First-principles data

| crystal | space group | case | functional | volume per atom [Å3/atom] | experimental value |
|---|---|---|---|---|---|
| Pd5Pb7 | I4mm | - | DFT-HSE06 | 23.1 | - |
| Au2Ag8InSb | C2/m | - | HSE03 | 18.6 | - |
| In2AlGaSe4 | P1 | - | DFT-HSE06 | 28.6 | - |
| MoPt2Zn | P4/mmm | - | HSE12+SOC | 14.5 | - |
| TiIr | Pnma | - | DFT-HSE06 | 15.0 | TiIr (P4/mmm): volume 15.21 Å³/atom (diffraction) |
| CdZn2Ga | P4/mmm | - | DFT-r2SCAN | 17.7 | - |
| Ti2Rh4Ni2B | I4/mmm | - | HISS | 12.3 | - |
| MgPt2Sn | I4/mmm | - | DFT-r2SCAN | 16.8 | - |
| B19 WIr | - | -0.8% equibiaxial strain in (001) | DFT-PBEsol | 14.6 | unstrained WIr (Pmma): volume 14.78 Å³/atom (diffraction) |
| Ba2Tl2O5 | Ima2 | - | DFT-HSE06 | 18.1 | Ba2Tl2O5 (Pnma): volume 18.17 Å³/atom (diffraction) |
| Au6Ag | P4/mmm | - | DFT-HSE06 | 19.0 | - |
| WSiO4 | I41md | - | r²SCAN+rVV10 | 9.3 | - |
| MgCdSnS3 | P3m1 | - | r²SCAN-L | 20.9 | - |
| HfTa3Pd2Sb6 | Fmm2 | - | DFT-r2SCAN | 20.8 | - |
| PtAg5 | P2/m | - | EAM (force field) | 16.3 | - |
| W3MoO8 | Pmm2 | - | DFT (LDA) | 11.2 | - |
| YZrP | Fmmm | - | DFT-HSE06 | 20.6 | - |
| ScTaP | P4/nmm | - | DFT-PBEsol | 16.9 | - |
| InGa3Sb2As2 | R3m | - | DFT-HSE06 | 27.3 | - |
| Ga5AlP2As4 | R3 | under uniaxial strain of +2.4% in the [1-100] direction | SevenNet-0 (machine-learned potential) | 22.9 | - |
| Ga2GeTe | I-42d | +3% equibiaxial strain in (001) | CAM-B3LYP | 27.7 | - |
| antifluorite magnesium silicide | - | +2% equibiaxial strain in (110) | SevenNet-0+D3(BJ) (machine-learned potential) | 21.1 | unstrained Mg2Si (Fm-3m): volume 21.22 Å³/atom (diffraction) |
| K2NiF4-type dicalcium silicate | - | - | MACE-MPA-0 (machine-learned potential) | 10.9 | Ca2SiO4 (P21/c): volume 12.32 Å³/atom (diffraction) |
| chalcopyrite silver gallium telluride | - | - | HISS | 30.4 | volume 29.51 Å³/atom (diffraction) |